brannerite-type O6V2Zn (C2/m, monoclinic), -1% uniaxial strain parallel to [001]; r²SCAN; harmonic average of the effective mass of holes over crystal directions 1.251 m_e; strain energy per atom 0.515 meV atom⁻¹; applied uniaxial stress (σ > 0 for tension) -1.160 GPa
cubic NiO3Pb (Pm-3m, cubic); r2SCAN+rVV10; calculated band-gap energy 0.0 eV
cubic Al4CoMnO8 (F-43m, cubic); r²SCAN (remark: not the ground state); net magnetic moment μ 0.6 Bohr magnetons per atom
isoferroplatinum (FePt3), uniaxially strained by +1.6% along [111], zero transverse strain; MEAM (force field) (remark: not the ground state); strain energy per atom 4.124 meV atom⁻¹; applied uniaxial stress (σ > 0 for tension) 5.668 GPa
triclinic C10HgMn2O10 (P-1, triclinic); LDA; calculated band-gap energy 2.9 eV
orthorhombic CoNi5Pt6 (Cmmm, orthorhombic); EAM (force field) (remark: without LO-TO splitting); ω_max(Γ) 245 cm^-1
triclinic Ga2SeTe3Zn (P1, triclinic), ordered P1 structure with 42% unlike-atom pairs; HSE; mass density 5.410 g/cm³; average distance from each atom to its closest neighbor 2.558 Å; lattice parameter along the a axis 7.153 Å; cell parameter along the b axis 7.187 Å; c-axis lattice parameter 8.391 Å
Ta2Au (C2/m); r²SCAN; Ta-site bond distance averaged over the first neighbor shell 2.961 Å
SrNi4O8 (R-3m); HSE (remark: doubtful); calculated band-gap energy 1.3 eV
orthorhombic NbPd2 (Immm, orthorhombic), uniaxially strained by +3% along [100], zero transverse strain; GGA-PBEsol; density of states within about 0.2 eV of the Fermi energy 0.638 states/eV per atom; mean Fermi velocity ⟨v_F⟩ 5.067 10⁵ m/s; strain energy per atom 12.56 meV atom⁻¹; applied uniaxial stress (σ > 0 for tension) 8.201 GPa
CsCl-type CdO; WC; volume per atom 12 Å^3/atom [measured: CdO (Fm-3m): volume 12.95 Å³/atom (diffraction)]
trigonal Ba3HfNb2O9 (P-3m1, trigonal); MS-B86bl (remark: doubtful: it includes the strain energy of another functional's geometry); E_form -2.9 eV per atom
orthorhombic AuPt7Sn (Imm2, orthorhombic); MACE-MPA-0 (machine-learned potential) (remark: without LO-TO splitting); ω_max(Γ) 155 cm^-1
orthorhombic Co6CuTi5 (Immm, orthorhombic), -1.5% uniaxial strain parallel to [001]; EAM (force field) (remark: doubtful: it relaxed to a cell whose proportions differ from the given one's by over 8%); volume per atom 14 Å^3/atom
trigonal Cd3SSe5Zn3 (P3m1, trigonal); M06-SX; volume per atom 25 Å^3/atom
tetragonal CrRaS2 (P4/nmm, tetragonal), (001) biaxial strain, ε_∥ = +4.5%, ε_⊥ = 0; HISS; net magnetic moment μ 1.0 Bohr magnetons per atom
tetragonal BaO9Sr2Ti3 (P4/mmm, tetragonal), +2% (100) biaxial strain; GGA-PBEsol (remark: without LO-TO splitting); ω_max(Γ) 705 cm^-1
monoclinic CoGaGeSc2 (C2/m, monoclinic), in the unit cell of Sc2CoSiGe; HSE; density of states within about 0.2 eV of the Fermi energy 0.425 states/eV per atom
trigonal HfS3TeV (P3m1, trigonal); HSE (remark: doubtful: the k-mesh, or the interpolation on it, may be too coarse); max. atomic spin moment m_s 1.746 Bohr magnetons
hexagonal N (P6_3/mmc, hexagonal); rev-vdW-DF2 (remark: doubtful: two programs disagree under rev-vdW-DF2); volume per atom 22 Å^3/atom
cubic Xe (Im-3m, cubic), 0.5 GPa; GW (G₀W₀@HSE06); calculated band-gap energy 9.6 eV [measured: Xe (solid, Fm-3m) at ambient pressure: band gap 9.32 eV (4.2 K, exciton absorption series limit)]
Ca2Ag2MnNi7 (Pm); GGA-PBEsol; density of states within about 0.4 eV of the Fermi energy 0.982 states/eV per atom; spin polarisation near the Fermi level 5.97 %; max. atomic spin moment m_s 3.256 Bohr magnetons
orthorhombic Al5CuFeLa (Imm2, orthorhombic); HSE; lowest q = 0 optical phonon frequency ν_opt (minus sign if imaginary) 102.3 cm^-1
tetragonal Ag3Cu2Y6Zn (I4mm, tetragonal); r²SCAN; C33 104.7 GPa; C44 34.35 GPa; Poisson's ratio ν_H in the Hill approximation 0.315; polycrystalline longitudinal elastic wave velocity v_l 4.172 km s⁻¹; S-wave velocity of the polycrystalline material 2.170 km s⁻¹; Debye temperature Θ_D from the average sound velocity 255.7 K
monoclinic Hg2MgS3 (Cc, monoclinic); GGA-PBEsol; harmonic average of the effective mass of holes over crystal directions 0.249 m_e; Hill-averaged shear modulus G_H 16.36 GPa; Young's modulus (Voigt–Reuss–Hill average) 44.92 GPa; Poisson's ratio ν_H in the Hill approximation 0.373; polycrystalline longitudinal elastic wave velocity v_l 3.699 km s⁻¹
Na2MnI6 (Fm-3m); MS1 (remark: doubtful: the gap is so narrow that the bands may be crossed or inverted); calculated band-gap energy 0.1 eV
tetragonal CMo2PrSi2 (P4/mmm, tetragonal), -2.25% (001) biaxial strain; GGA-PBEsol (remark: 4f levels left out); calculated band-gap energy 0.0 eV
orthorhombic FeHZr (Pmma, orthorhombic); HSE; calculated band-gap energy 0.0 eV
ZrCo2Al (Fm-3m); GGA-PBEsol; volume per atom 13 Å^3/atom
monoclinic ordered AuInS1.5Te0.5 (C2, monoclinic); SG4; Hill-averaged shear modulus G_H 13.91 GPa; Young's modulus (Voigt–Reuss–Hill average) 35.97 GPa; Poisson's ratio ν_H in the Hill approximation 0.293; polycrystalline longitudinal elastic wave velocity v_l 2.597 km s⁻¹; S-wave velocity of the polycrystalline material 1.405 km s⁻¹
tetragonal AlCu8 (I4/mmm, tetragonal); LDA; volume per atom 11 Å^3/atom
SrBr2 (R-3m); BEEF-vdW; bulk modulus B 12 GPa